Calculated properties

## NiPt2Mg (space group Cmmm), +2.25% shear, axes [010] and [100]
mBEEF results
net spin moment: 0.3 μB per atom

## CuCo2Nb (space group P4/mmm), constrained to the NbRh2Cu lattice
DFT-PBEsol results
net spin moment: 0.0 μB per atom

## Mn4Fe (space group I4/m), constrained to the FeNi4 lattice
HISS results
remark: doubtful: it relaxed to a cell whose proportions differ from the given one's by over 8%
net spin moment: 3.6 μB per atom

## MnBaAs (space group P4/nmm)
DFT (LDA) results
net spin moment: 0.6 μB per atom

## Zn3CoN (space group P4/mmm)
LDA (VWN) results
net spin moment: 0.1 μB per atom

## RuSrBa2O6 (space group I4/m)
PBEsol+SOC results
remark: not the ground state
net spin moment: 0.2 μB per atom

## quaternary Heusler SnNiCoMn
DFT-r2SCAN results
net spin moment: 1.5 μB per atom
experiment: saturation moment per atom = 1.2 μB (5 K, magnetisation isotherm to 50 kOe)

## Gd2BiO2 (space group I4/mmm), +2% biaxial strain in the (001) plane
PBEsol+SOC results
net spin moment: 2.8 μB per atom

## BaGd2O3 (space group P-3m1)
DFT-HSE06 results
remark: not the ground state
net spin moment: 2.4 μB per atom

## Rh2FeZr3 (space group P4/mmm)
DFT-r2SCAN results
net spin moment: 0.2 μB per atom

## Rb2CrCl4 (space group I4/mmm)
r2SCAN+rVV10 results
net spin moment: 0.6 μB per atom

## Pd5Mn (space group P-62m), +4.5% shear, axes [1-100] and [11-20]
DFT-HSE06 results
remark: not the ground state
net spin moment: 1.0 μB per atom